* Ge5Se4Te (Immm): r²SCAN average volume per atom 23.1 A^3/atom
* tetragonal CrCuAl (P4/nmm): MACE-MPA-0 (machine-learned potential) average volume per atom 12.6 A^3/atom
* trigonal silicon monophosphide (P-3m1), under biaxial strain of +1% in the (0001) plane: LDA average volume per atom 19.4 A^3/atom [observed: unstrained SiP (Cmc21): volume 20.64 Å³/atom (293 K, diffraction)]
* rhombohedral Pb6CdSTe6 (R3m): HSE06 average volume per atom 32.3 A^3/atom
* 1T-HfS2 (P-3m1): r²SCAN+D3(BJ) average volume per atom 22.2 A^3/atom
* BN (F-43m), -1.2% uniaxial strain along [001]: optB88-vdW average volume per atom 5.9 A^3/atom [observed: unstrained BN (F-43m): volume 5.91 Å³/atom (diffraction)]
* cubic Rb4HI3 (Pm-3m): PBEsol average volume per atom 45.9 A^3/atom
* monoclinic magnesium metastannate (C2/m): PET-MAD-S 1.6 (machine-learned potential) average volume per atom 11.8 A^3/atom
* tetragonal ordered In0.5Al0.5Sb0.25As0.75 (P-4m2), +0.75% [001] uniaxial strain: r²SCAN average volume per atom 27.1 A^3/atom
* K2NiF4-type calcium orthosilicate, +2.4% [110] uniaxial strain: r²SCAN+D4 average volume per atom 10.7 A^3/atom [observed: unstrained Ca2SiO4 (P21/c): volume 12.32 Å³/atom (diffraction)]
* tetragonal La2CdCu (P4/mmm): PBEsol average volume per atom 25.7 A^3/atom
* rhombohedral Mg2Pd3Sn2 (R3m): HSE06 average volume per atom 18.4 A^3/atom
* orthorhombic ordered HfSn0.5Ge0.5O4 (Cmm2): revPBE0 average volume per atom 11.7 A^3/atom
* full-Heusler TiNi2Sn: r²SCAN+rVV10 average volume per atom 13.8 A^3/atom [observed: volume 14.11 Å³/atom (diffraction)]
* SrCu4P2 (R-3m): HSE06 average volume per atom 16.0 A^3/atom
* hexagonal NbPtGe (P6_3mc): r²SCAN average volume per atom 16.3 A^3/atom